| crystal | space group | case | observed | method | remark | result |
|---|---|---|---|---|---|---|
| InAlO3 | - | (100) film, about 10 Å thick (on the ordered crystal's own axes), with Se for the outermost O | - | HSE | - | calculated minimum direct band gap 2.051 eV |
| ordered In0.75Al0.25As0.5Sb0.5 | Fmm2 | As(Al)^0 center, relative to the pure elements, supercell of 32 atoms | - | MACE-MPA-0 (machine-learned potential) | - | formation enthalpy 1.47 eV |
| ordered InAs0.75Sb0.25 | P-4m2 | V(In)^0 center (next to 2 As and 2 Sb), 32-atom supercell | - | HSE | - | calculated E_gap (HOMO-LUMO) 0.000 eV |
| YGa6 | P4/nbm | Y(Ga)^0 center (5-fold site), supercell size: 28 atoms, chemical potential limit: Ga-rich | - | HSE | doubtful: it includes the strain energy of another functional's geometry | formation enthalpy 4.08 eV |
| AlGa3Ge4Se4 | Pm | - | - | HSE06+D3(BJ) | - | calculated electronic band gap 1.18 eV |
| InGa3Al2AsSb5 | P1 | - | - | HSE | - | calculated electronic band gap 0.93 eV |
| Zr2TiSnTe8 | P2/m | sheet, 2 layers | - | TM | - | calculated electronic band gap 0.00 eV |
| wolframite-type NiMoO4 | - | Sb(Ni) center, substituted fraction x = 1/4 | undoped NiMoO4 (P2/c): band gap 1.7 eV (polycrystal, 295 K, optical reflectance edge) | B3LYP | - | calculated largest energy gap near the Fermi level 1.104 eV; calculated E_gap (HOMO-LUMO) 0.000 eV; total spin magnetic moment of the cell 5 Bohr magnetons; maximum atom-resolved spin moment 1.651 Bohr magnetons |
| TiTa2W8 | - | (001) slab, film thickness ~14 Å, plane indexed on the ordered lattice | - | r²SCAN | - | workfunction 3.96 eV |
| Ti3Br5Cl | Cm | - | - | HSE06+D3 | - | mixing enthalpy with respect to R3m TiCl2 and R3m TiBr2 4.067 meV atom⁻¹ |
| MgZrSe2 | P63/mmc | (10-10) surface, 9.6 Å film | - | r²SCAN | - | workfunction 3.83 eV |
| CoNi2Al4 | C2/m | - | - | GGA-PBEsol | - | V/N 12.2 A^3/atom |
| CuInTeS | Cc | - | - | PET-OMat-S (machine-learned potential) | - | bulk modulus B 52 GPa |
| CoAl(11-20) | P3m1 | 4.0 Å thick film | - | GGA-PBEsol | - | workfunction 4.15 eV |
| Hf2Zr5NbN8 | P2/m | Nb(Zr)^0 center (site 2 of 2), 32-atom supercell | - | HSE | - | electronic density of states near the Fermi level (within about 0.4 eV) 0.276 states/eV per atom |
| Pb7S5SeTe | Imm2 | - | - | r²SCAN | - | lattice parameter a 4.293 Å; lattice constant b 6.112 Å; c-axis length 30.27 Å |
| PdAgO2 | C2/m | neutral O vacancy (3-fold site), 24-atom cell | - | TPSSh | - | calculated largest energy gap near the Fermi level 0.644 eV; calculated E_gap (HOMO-LUMO) 0.644 eV |
| In3NP2 | Cm | C(N) center (site 2 of 2), substituted fraction x = 1/6 | - | r2SCAN+D3(BJ)-ATM | - | energy of substitution 2.31 eV |
| WCu4Al3 | - | (110) slab, slab thickness of about 8 Å | - | HSE | - | workfunction 4.41 eV |
| K2NaNbO4(1 0 0) | I-4 | 5.7 Å thick film | - | BEEF-vdW | - | electron affinity (EA) 1.58 eV |
| cubic BaZrO3 | - | Cr(Zr) center, 25% Cr doping | - | r2SCAN+rVV10 | - | total spin magnetic moment of the cell 2 Bohr magnetons; maximum atom-resolved spin moment 1.928 Bohr magnetons |
| ordered Mg1.5Zn0.5SnO4 | Imm2 | Sn(i)^0 center, relative to the pure elements, supercell of 28 atoms | - | HSE | doubtful: it includes the strain energy of another functional's geometry | formation enthalpy 7.10 eV |
| Sr4HgSn2 | R-3m | Bi(Sn) center, substituted fraction x = 1/8 | - | GGA-PBEsol | doubtful | total spin magnetic moment of the cell 1 Bohr magnetons |
| LaNiRuGe2 | I-4m2 | (100) surface, 8.1 Å film | - | GGA-PBEsol | doubtful: the cells may differ in a second way, such as a distortion that only some of them made, so their differences needn't come from the stated change | workfunction 4.09 eV |